Computed values

rev-vdW-DF2 gives S3 Se3 Sn2 Zr1 (R3) a volume per atom of 24.9 Å3/atom.
MACE-MPA-0 (machine-learned potential) predicts that stannite copper manganese tin sulfide has a volume per atom of 20.6 Å3/atom.
HISS gives N8 Ti3 Y5 (R-3m) (uniaxial strain ε = +0.8% along [1-100]) a volume per atom of 12.2 Å3/atom.
MACE-MPA-0 (machine-learned potential) predicts that Co3 Cu1 Pt2 (C2/m) has a volume per atom of 13.0 Å3/atom.
r2SCAN+D3(BJ) predicts that Br3 C1 F3 Ge1 (C2/m) (under 3 GPa) has a volume per atom of 20.0 Å3/atom.
rVV10 predicts that C2H6Mg (P21/c) has a volume per atom of 8.5 Å3/atom.
hybrid DFT (HSE06) gives Al1 Ga3 O6 (Cmc2₁) a volume per atom of 10.5 Å3/atom.
r2SCAN+D3(BJ) predicts that TaSn3S2Se6 (P3m1) (at 3 GPa) has a volume per atom of 22.7 Å3/atom.
r2SCAN+D3(BJ) gives C₂₆H₁₂F₂N₂O₄ (P2₁/c) (under 2 GPa) a volume per atom of 9.0 Å3/atom. In experiments on C26H12F2N2O4 (P21/c) at ambient pressure, the volume is 10.64 Å³/atom (295 K, diffraction).
DFT-PBEsol predicts that Mo3 Ti2 (R-3m) has a volume per atom of 15.3 Å3/atom.
PET-OMAD-S (machine-learned potential) gives PdGaCl6 (P-1) a volume per atom of 21.0 Å3/atom.
DFT (LDA) predicts that Ca1 Fe1 Sn1 (P4/nmm) (remark: doubtful: it relaxed to a cell whose proportions differ from the given one's by over 8%) has a volume per atom of 20.7 Å3/atom.